At the PBE+D4 level, the (001) surface of AuGa in Pnma (9.7 Å film) (remark: doubtful: it includes the strain energy of another functional's geometry) shows a surface energy of 1.30 J/m².
At the r²SCAN level, the ordered Ta$_{0.5}$Nb$_{0.5}$P(11$\bar{2}$0) surface in P$\bar{6}$m2 (10.0 Å film) shows a density of states within about 0.2 eV of the Fermi level of 0.433 states/eV per atom.
At the GGA-PBEsol level, Al4As3P in P-43m shows a hole mass (harmonic mean over directions) of 0.257 m_e, a shear modulus (Hill average) of 40.97 GPa, a Young's modulus (Hill average) of 104.2 GPa, a highest zone-centre vibration of the computed cell of 394.9 cm⁻¹, an energy of mixing from AlAs and AlP in the F-43m structure of 5.049 meV/atom and a Poisson's ratio (Hill average) of 0.271.
At the LDA level, a neutral Mg-on-Si antisite in Mg$_2$SnSiN$_4$ in I$\bar{4}$ (32-atom cell) shows a mean outward shift of the defect site's first shell of neighbours of 0.251 Å and a largest shift of a host atom of 0.253 Å.
At the MACE-MPA-0 (machine-learned potential) level, the tetragonal yttrium oxychloride(100) surface (5.9 Å film) shows a surface energy of 0.77 J/m².
At the r²SCAN level, the zinc-blende gallium nitride(110) surface (14.6 Å film) shows an electron affinity of 3.97 eV. In experiments on GaN (P63mc), the electron affinity is 4.1 eV (n-type).
At the GGA-PBE level, the D022 niobium trialuminide(100) surface (7.7 Å film) shows a density of states within about 0.2 eV of the Fermi level of 0.585 states/eV per atom.
At the GGA-PBE level, the ordered Hf$_{0.5}$Ti$_{0.5}$O$_2$(100) surface in C2 (9.7 Å film) shows a calculated smallest direct gap of 3.022 eV.
According to GGA-PBE, ordered NiGe$_{0.5}$Si$_{0.5}$ in Pmm2 has a transverse speed of sound in a polycrystal of 2.312 km/s and an elastic Debye temperature of 334.4 K.
At the GGA-PBE level, the (100) facet of VCoSi (vanadium cobalt silicide) in Pnma (6.0 Å film) shows a mean distance to the nearest neighbour of 2.319 Å, a distance between the film's outermost nuclei of 5.740 Å and a shortest distance between two atoms of 2.243 Å.
At the r²SCAN+D3(BJ) level, W3NbS7Se in P3m1 shows a density of states within about 0.4 eV of the Fermi level of 0.202 states/eV per atom.
At the GGA-PBEsol level, Na$_2$AgIn$_3$S$_6$ (sodium silver indium sulfide) in C2/m shows a hole mass (harmonic mean over directions) of 0.460 m_e, a shear modulus (Hill average) of 29.82 GPa, a Young's modulus (Hill average) of 76.71 GPa, a highest zone-centre vibration of the computed cell of 285.5 cm⁻¹, an energy of mixing from NaInS2 and AgInS2 in the R-3m structure of -0.843 meV/atom and a Poisson's ratio (Hill average) of 0.286.
According to PET-OMAD-S+D3(BJ) (machine-learned potential), ordered InSe$_{0.875}$S$_{0.125}$ in Pm has a bulk modulus of 35 GPa.
At the GGA-PBE level, the intermetallic RuIr(110) surface in P4/mmm (11.4 Å film) shows a surface energy of 3.05 J/m².
At the HSE06@PBE level, the (010) surface of LiSbSe2 in Cm (11.2 Å film) shows a calculated smallest direct gap of 0.467 eV.
At the GGA-PBEsol level, anatase iridium oxide shows a volume of 12.0 Å³ per atom. Experiment gives IrO2 (P42/mnm) a volume of 10.68 Å³/atom (diffraction).
According to GGA-PBEsol, the ordered Mg$_{0.25}$Zn$_{0.75}$O(100) surface in Imm2 (8.6 Å film) has an ionization energy of 5.41 eV.
According to HSE06@PBE, Al3GaSb2As2 in Cmm2 has a calculated band gap of 1.08 eV.
According to r²SCAN, As incorporated on the Se sublattice (site 1 of 4) in a sheet of Sn$_2$GeS$_2$Se$_4$ (25% As) (remark: doubtful) has a work function of 4.76 eV.
According to GGA-PBE, the (100) surface of TiNbSi2 in Immm (7.2 Å film) has a work function of 3.97 eV.
At the GGA-PBEsol level, a neutral Mg vacancy in rutile magnesium fluoride (24-atom cell, Mg-rich) (remark: doubtful) shows a formation energy of 12.98 eV.
According to GGA-PBE, a neutral Ga vacancy (site 3 of 4) in InGa$_4$AlP$_6$ (indium gallium aluminum phosphide) in P1 (24-atom cell) has a calculated widest gap near the Fermi level of 1.238 eV and a calculated gap between filled and empty levels of 0.000 eV.
According to PBE+D3(BJ), a sheet of rhombohedral Sb2Se3 in R-3m (1 layer) has an ionization energy of 5.38 eV. When Sb2Se3 (orthorhombic, Pbnm setting, Pnma) is measured, the ionisation energy is 5.13 eV ((100) face, XPS valence band edge and secondary electron cut-off).
At the GGA-PBE level, CaZrSi2 in Amm2 shows a lowest optical phonon at the zone centre (negative if imaginary) of 169.6 cm⁻¹.
At the GGA-PBE level, Ba4HF3Cl4 in I-42m shows a volume of 24.1 Å³ per atom.
According to optB88-vdW, a (111) surface slab of cobalt disilicide (about 9 Å thick) has a work function of 5.09 eV.
At the r²SCAN+SOC level, the ThSbTe(100) surface in P4/nmm (4.4 Å film) (remark: doubtful: it includes the strain energy of another functional's geometry) shows a surface energy of 0.62 J/m².
According to r²SCAN, a neutral native Se interstitial in ordered GeS$_{0.5}$Se$_{1.5}$ in C2 (48-atom cell) has a largest shift of a host atom of 1.113 Å.
According to GGA-PBEsol, a neutral Sn vacancy in InSnPBr in R3m (28-atom cell) has a density of states within about 0.4 eV of the Fermi level of 0.353 states/eV per atom.
According to rVV10, an ultrathin sheet of SnPb$_3$O$_4$ (tin lead oxide) in I4mm (2 layers) (remark: doubtful) has an ionization energy of 3.77 eV.
At the SevenNet-l3i5 (machine-learned potential) level, MgZn$_2$SiO$_5$ in P4/nmm (remark: doubtful: the cell and its end members may not have kept one structure) shows an energy of mixing from Zn3SiO5 and Mg3SiO5 in the P4/nmm structure of 8.961 meV/atom.
According to r²SCAN+D3(BJ)-ATM, N incorporated on the O sublattice (site 1 of 4) in CdZn$_6$O$_7$ (cadmium zinc oxide) in C2/m (7.14% N) (remark: doubtful: the moment doesn't fit the electron count, so bands are partly filled on this k-mesh) has a net spin moment of the cell of 0.510 μB and a largest spin moment on one atom of 0.162 μB.